DFT results

We ran DFT-PBE on HfAl₂BaO₆ in #123 (at 6 GPa) and found that its electron band mass is 0.55 m_e.
When GeSnO₃ in #38 is calculated with HSEsol, the calculated band gap E_g is 2.2 eV.
We ran PET-OMat-S (machine-learned potential) on PbPdO2 in Imma (+0.75% uniaxial strain along [001]) and found that its volume per atom is 16 Å³ per atom. Measurements on unstrained PbPdO2 (Imma) find a volume of 15.05 Å³/atom (diffraction).
We ran PW91 on Pt₂PdCoGe₂Si₂ in #107 (under biaxial strain of +1.5% in the (001) plane) and found that its electronic DOS in a window of about ±0.2 eV centered on the Fermi energy is 0.220 states/eV per atom.
When CoMnP in #62 (under biaxial strain of -1.5% in the (100) plane) is calculated with DFT-PBEsol, the volume per atom is 11 Å³ per atom. In the lab, unstrained CoMnP (Pnma) shows a volume of 11.64 Å³/atom (diffraction).
We ran DFT-r2SCAN on glaserite-type NaK₃Se₂O₈ in #164 (uniaxial [11̄00] strain of +3%) and found that its lattice parameter along the a axis is 5.958 Å, its c is 7.456 Å, its mass density is 3.150 g/cm3, its mean nearest-neighbour distance is 1.914 Å, its distance from sodium to the closest atom in its first coordination shell is 2.345 Å and its longest Na bond length in the first coordination shell is 2.432 Å. When unstrained NaK3Se2O8 (P-3m1) is measured, a = 5.906, c = 7.552 Å (diffraction).
We ran DFT-PBEsol on Fe₂GeS₂Se in #7 (uniaxial [001] strain of -0.8%) (remark: doubtful) and found that its directionally averaged hole effective mass (harmonic mean) is 0.761 m_e.
When 3C-SiC in F-43m is calculated with DFT-PBE (remark: doubtful: it includes the strain energy of another functional's geometry), the ΔE (vs. R3m phase) is -0.21 meV per atom.
We ran DFT-r2SCAN on MgCdZn8Se10 in P3m1 and found that its volume per atom is 24 Å³ per atom.
When L12 Pt₃Zn in #221 (using the MnPt₃ cell parameters) is calculated with DFT-PBEsol, the electronic DOS in a window of about ±0.2 eV centered on the Fermi energy is 0.846 states/eV per atom, the mean magnitude of the group velocity on the Fermi surface is 4.494 10⁵ m/s, the direction-averaged Drude plasma frequency is 6.481 eV and the ρ_0λ averaged over transport directions is 6.717 10⁻¹⁶ Ω m².
We ran PET-MAD-S 1.6 (machine-learned potential) on Si2GeO6 in C222 (+2% biaxial strain in the (010) plane) and found that its E_strain is 6.729 meV per atom and its average of the two in-plane principal stresses (tension taken as positive) is 3.645 GPa.
We ran DFT-PBE on Nb₂RuN₃ in #189 and found that its mass density is 8.611 g/cm3, its mean nearest-neighbour distance is 2.185 Å, its lattice parameter along the a axis is 5.195 Å, its c is 5.428 Å and its average Ru-site bond length (6 nearest neighbors) is 2.238 Å.
When Cs₂GeCl₆ in #225 is calculated with DFT-r2SCAN (remark: doubtful), the directionally averaged hole effective mass (harmonic mean) is 2.089 m_e.
We ran DFT-PBEsol on NbSiC₂ in #156 and found that its volume per atom is 12 Å³ per atom.
When As₄P₃Cl₃ in #7 is calculated with PET-OMAD-S+D3(BJ) (machine-learned potential), the G_VRH is 8.49 GPa, the modulus of elasticity (Hill average) is 18.70 GPa and the ν_H is 0.102.
We ran AIREBO (force field) on cubic diamond (C) (under biaxial strain of +2% in the (110) plane) and found that its lowest optical phonon frequency at Γ (imaginary shown as negative) is 1501 cm⁻¹.
When GeSi₃ in #5 (under biaxial strain of -3% in the (001) plane) is calculated with DFT-PBE, the E_strain is 20.29 meV per atom and the average of the two in-plane principal stresses (tension taken as positive) is -4.904 GPa.
When IrPt3GeSi3 in Pm is calculated with DFT-PBEsol, the lattice parameter along the a axis is 5.517 Å, the b-axis length is 3.616 Å, the c is 6.001 Å, the mass density is 12.96 g/cm3, the mean nearest-neighbour distance is 2.415 Å and the β (conventional cell) is 90.23 deg.
We ran rev-vdW-DF2 on a sheet of AgC12 (remark: doubtful) and found that its work function is 4.4 eV.
We ran optB88-vdW on Mo₂TiWTe₈ in #25 and found that its electronic DOS in a window of about ±0.4 eV centered on the Fermi energy is 0.426 states/eV per atom.
When ZrHfO₄ in #59 is calculated with DFT-r2SCAN, the ΔE_f is -3.7 eV per atom.
When AlRuSc₂O₆ in #87 is calculated with MACE-MPA-0 (machine-learned potential) (remark: without LO-TO splitting), the highest optical phonon frequency at Γ is 805 cm⁻¹.
When LiHf₂ in #139 (using the Hf₂Ag cell parameters) is calculated with DFT (LDA) (remark: without LO-TO splitting), the highest optical phonon frequency at Γ is 389 cm⁻¹.
We ran DFT (LDA) on AlInSb₂ in #115 (under biaxial strain of -1.5% in the (001) plane) and found that its volume per atom is 31 Å³ per atom.